DFT results

Crystal & Symmetry & Case & Method & Result & experiment \\
\hline
Li2O (lithia) & Fm-3m & (1 1 1) surface, 13.2 Å slab & PBE+D3(BJ) & specific surface energy 1.05 J m-2 & - \\
cobalt nickel silicide CoNiSi & F-43m & Bi_Si, 1 in every 8 substituted & DFT-PBEsol & density of states within about 0.4 eV of the Fermi energy 1.288 states/eV per atom; electron spin polarization in an energy window around E_F -52.53 %; largest atomic spin magnetic moment 1.247 Bohr magnetons & - \\
RuRhAgAl & F-43m & - & DFT-PBE & cell parameter a 6.183 Å & - \\
normal spinel Zn2SnO4 & Fd-3m & - & rigid-ion Morse (force field) & Voigt–Reuss–Hill shear modulus 50.33 GPa; modulus of elasticity (Hill average) 136.5 GPa; C11 179.9 GPa; C12 147.9 GPa; C44 103.0 GPa; Voigt-Reuss-Hill Poisson ratio ν_VRH 0.356 & - \\
ordered Sc0.5In0.5N & R-3m & V_N^× (next to 6 Sc), 32-atom supercell, elemental reference states & DFT-PBE & energy of formation 3.91 eV & - \\
(0 0 1)-oriented rocksalt barium selenide surface & - & 6.7 Å slab & DFT-r2SCAN & ionization energy 4.39 eV & BaSe (cubic, Fm-3m): ionisation energy = 4.7 eV (298 K, photoelectric threshold) \\
GeAsSe & Pnna & 2D sheet, 2-layer stack & r2SCAN+rVV10 & ionization energy 5.87 eV & - \\
ordered Hf0.5Zr0.5O2 & C2/m & - & DFT-PBE & bulk modulus 176 GPa & - \\
intermetallic Cu2Al3 & P-3m1 & - & EAM (force field) & V/N 13.7 Å3/atom & - \\
strontium calcium bismuth oxide Sr2Ca2Bi2O & Imm2 & (1 0 0) surface, 9.6 Å slab & DFT-HSE06 & calculated bandgap energy 0.61 eV & - \\
AlBNSb & R3m & - & TPSS & density of states within about 0.4 eV of the Fermi energy 0.143 states/eV per atom & - \\
InTe & C2/m & - & PET-OMAD-S (machine-learned potential) & V/N 29.9 Å3/atom & InTe (Fm-3m): volume = 29.22 Å³/atom (diffraction) \\